Calculated properties

We ran PBE+D3(BJ) on BiSbSe2Te (P2/m) and found that its effective mass of electrons is 0.11 m_0. When Cu substituting for Ir in PdCoIr2Si8 (Cmmm) (1 in 4) is calculated with LDA, the substitutional energy is 1.88 eV. When Sb_{Se} (next to 3 Hg and 1 Zn) in trigonal ordered Hg0.5Zn0.5Se (P3m1) (1 in 16) is calculated with HSE06 (remark: doubtful), the total spin moment per cell is 0.014 μ_B and the maximum local spin moment is 0.003 μ_B. When a neutral Te interstitial in Y2TeO6 (R-3) (36-atom cell, from the pure elements) is calculated with PBEsol, the formation energy is 1.95 eV. When the (11-20) face of rhombohedral AlGaO3 (R3c) (9.8 Å film) is calculated with PET-OMAD-S (machine-learned potential), the surface energy σ is 1.74 J m⁻². When a sheet of AlB3N4 is calculated with PBEsol, the CBM depth below vacuum is 1.48 eV. We ran PBE+D3(BJ) on the (001) face of monoclinic BaSeS3 (P21/m) (6.8 Å film) and found that its calculated direct gap Eg,dir is 1.297 eV. We ran PBE on Ge3C (P-3m1) and found that its electronic density of states near the Fermi level (within about 0.4 eV) is 0.142 states/eV per atom. When Ni_{Cu}^{0} in orthorhombic Ag3CuNi2Sn2 (Amm2) (32-atom cell, from the pure elements) is calculated with MACE-MPA-0 (machine-learned potential), the formation energy is 0.00 eV. When monoclinic SnGeSi4O12 (C2) is calculated with SevenNet-l3i5 (machine-learned potential), the polycrystalline transverse sound velocity is 2.968 km s⁻¹ and the Debye temperature from elastic wave velocities is 401.6 K. When a sheet of TaHfSe4 (P2/m) (1 layer) is calculated with PBE+D3(BJ), the formation energy is -0.92 eV atom⁻¹. When a sheet of WSSe (Cm) (1 layer) is calculated with HSE06@PBE, the calculated VBM–CBM gap is 2.33 eV. When WSSe (P3m1) is measured, the optical gap is 1.9 eV (film, 1 layer, 0 K, photoluminescence). When PbAl2HfO6 (P-3m1) is calculated with HSE06, the calculated direct gap Eg,dir is 2.838 eV. We ran PBE on the (110) face of B2 nickel monoaluminide (10.2 Å film) and found that its electronic density of states near the Fermi level (within about 0.2 eV) is 0.510 states/eV per atom. We ran SevenNet-l3i5 (machine-learned potential) on the (110) face of periclase (magnesia) (7.4 Å film) and found that its surface energy σ is 2.08 J m⁻². Experiment gives MgO (Fm-3m) a mean surface energy of 1 J/m² (298 K, in vacuum or inert gas). When a 2D sheet of lead dibromide (PbBr2) is calculated with LDA, the frequency of the highest optical mode at Γ in the computed cell is 148.1 cm^-1. When α-germanium(IV) nitride is calculated with PET-OMat-S (machine-learned potential), the volume per atom is 12.8 A^3/atom. When trigonal InAl5N6 (P3m1) is calculated with HSE06+D3(BJ), the calculated width of the largest electronic gap close to EF is 2.632 eV and the calculated HOMO-LUMO gap is 2.632 eV. When Cl_{Se} in a sheet of ordered W0.5Mo0.5SSe (under +2.25% of biaxial strain in its plane, 25% Cl) is calculated with PBEsol (remark: doubtful), the work function φ is 4.10 eV. When Va_{W}^{0} in hexagonal WAl5 (P6322) (48-atom cell) is calculated with r2SCAN, the electronic density of states near the Fermi level (within about 0.4 eV) is 0.216 states/eV per atom. We ran r2SCAN on the (110) face of β′-AgCd (4.7 Å film) and found that its surface energy σ is 0.74 J m⁻². We ran PBE on the (100) face of orthorhombic TiW (Cmmm) (4.7 Å film) and found that its work function φ is 3.46 eV. We ran PBE on Br_{i}^{0} in orthorhombic ordered BiOCl0.75Br0.25 (Amm2) (24-atom cell) (remark: doubtful) and found that its total spin moment per cell is 0.333 μ_B and its maximum local spin moment is 0.064 μ_B. We ran PBEsol on the (100) face of CrB-type calcium monosilicide (Cmcm) (6.7 Å film) and found that its work function φ is 3.54 eV. We ran PW91 on Fe5Rh2Pd3 (P4/mmm) and found that its electronic density of states near the Fermi level (within about 0.4 eV) is 0.968 states/eV per atom, its electron spin polarization in an energy window around EF is -40.42 % and its maximum local spin moment is 3.097 μ_B. We ran PBEsol+D3 on monoclinic Ga2AlAs3 (Cc) and found that its formation energy is -0.34 eV atom⁻¹. We ran r2SCAN on NiAuIn2 (C2/m) and found that its electronic density of states near the Fermi level (within about 0.4 eV) is 0.395 states/eV per atom. When Va_{Se}^{0} (site 2 of 4) in trigonal MoSSe (P3m1) (36-atom cell, from the pure elements) is calculated with MACE-MPA-0+D3(BJ) (machine-learned potential), the formation energy is 2.64 eV. When the (11-20) surface of RbSrCO3F (P-6m2) (10.5 Å film) is calculated with r2SCAN+D3(BJ), the ionization energy is 5.55 eV. When Ag_{Cu} in trigonal CoPtCu (P3m1) (25% Ag) is calculated with PBE, the electronic density of states near the Fermi level (within about 0.4 eV) is 0.940 states/eV per atom, the electron spin polarization in an energy window around EF is -63.29 %, the total spin moment per cell is 7.642 μ_B and the maximum local spin moment is 1.777 μ_B. When Cl_{Te} in wurtzite cadmium telluride (P63mc) (1 in 18) is calculated with r2SCAN (remark: doubtful: it includes the strain energy of another functional's geometry), the substitutional energy is 0.48 eV. We ran PBEsol on Va_{Ga}^{0} in rhombohedral ordered ScIn0.5Ga0.5O3 (R3) (40-atom cell, from the pure elements) and found that its formation energy is 9.47 eV.